* Ga2Te2ClBr (P-1), P-1 order with 50% unlike pairs: r2SCAN+D3(BJ) volume 32.0 Å³/atom
* HfZrMo4O16 (hafnium zirconium molybdenum oxide) (C2), (001) biaxial strain, ε = +0.5%: GGA-PBEsol volume 12.9 Å³/atom
* trimagnesium diphosphide (C2/m): mBEEF volume 19.7 Å³/atom; vs experimental value: Mg3P2 (Pn-3m): volume 20.75 Å³/atom (diffraction)
* FeAu (R-3m): GGA-PBEsol volume 14.5 Å³/atom
* Mg3AlN3 (magnesium aluminum nitride) (P63/mmc): PET-OMat-S (machine-learned potential) volume 14.1 Å³/atom
* Zn2SnAs3 (Cc): r²SCAN volume 24.1 Å³/atom
* Ru2RhNi2Ga5 intermetallic (R-3m), -0.5% [0001] uniaxial strain: GGA-PBEsol volume 12.8 Å³/atom
* cubic potassium tantalum oxide: GGA-PBEsol volume 12.7 Å³/atom; vs experimental value: volume 12.69 Å³/atom (298 K, diffraction)
* Zr3NbN (Pm-3m): revTPSS volume 18.0 Å³/atom
* Sn2PSe2 (R-3m), +1.6% uniaxial strain along [11-20]: rev-vdW-DF2 volume 24.7 Å³/atom
* RaSr2PdO5 (Immm), -1.6% uniaxial strain along [010]: PET-MAD-S 1.6 (machine-learned potential) volume 15.4 Å³/atom
* BaAl2O4 (P6322), -1.2% uniaxial strain along [0001]: rigid-ion Morse (force field) volume 14.7 Å³/atom; vs experimental value: unstrained BaAl2O4 (P6322): volume 14.88 Å³/atom (diffraction)
* La4SeS3O4 (Cm), at 2 GPa: PET-MAD-S 1.6 (machine-learned potential) volume 19.3 Å³/atom
* Pt5Cu intermetallic (P-6m2): PET-OMat-S (machine-learned potential) volume 15.1 Å³/atom
* Sc2FeIn (P4/mmm): OFR2 volume 18.2 Å³/atom
* molybdenum digermanide (P6222), (0001) biaxial strain, ε = +1.5%: r2SCAN+D3(BJ)-ATM volume 15.2 Å³/atom; vs experimental value: unstrained MoGe2 (Pnma): volume 15.65 Å³/atom (diffraction)